TaLaSr₂O₆ (R3̄); B3LYP; mean atomic volume: 15.6 Å³/atom
Ru₂O₅ (C2/m); PBEsol; mean atomic volume: 12.6 Å³/atom
Hf₂Y₂GeSi (P4mm); r2SCAN; mean atomic volume: 22.6 Å³/atom
Ru₂YMg₂ (I4/mmm); LDA (remark: doubtful); mean atomic volume: 18.8 Å³/atom
Al₂In₂N₃As (Pm); r2SCAN; mean atomic volume: 15.4 Å³/atom
TlLi₂SbO₄ (I4̄2m); PBEsol; mean atomic volume: 14.2 Å³/atom
InNaSiF₆ (P312); LDA; mean atomic volume: 14.6 Å³/atom
ZrSnI₆ (R3̄); CAM-B3LYP; mean atomic volume: 43.5 Å³/atom
PtSrSb₂ (Cmmm); PET-OMAD-S (machine-learned potential); mean atomic volume: 26.8 Å³/atom
TlLiS₂ (P4̄m2); r2SCAN; mean atomic volume: 23.6 Å³/atom
BiZn₄TeSBr (I4̄m2); PBEsol; mean atomic volume: 22.7 Å³/atom
GaAlB2N4 (Pm), +1.5% biaxial strain in the (010) plane; PBEsol; mean atomic volume: 8.4 Å³/atom
Heusler GaMnCo₂; r2SCAN; mean atomic volume: 11.4 Å³/atom
sulphuric acid (H₂SO₄) (C2/c), at a pressure of 1.5 GPa; LDA; mean atomic volume: 9.1 Å³/atom; vs experiment: H2SO4 (C2/c) at ambient pressure: volume = 11.15 Å³/atom (diffraction)
BaIr2Sn2 (I4/mmm); SevenNet-l3i5 (machine-learned potential); mean atomic volume: 25.0 Å³/atom
Ga4P3As (P3m1), +0.5% biaxial strain in the (11-20) plane; PBEsol+D3(BJ); mean atomic volume: 20.8 Å³/atom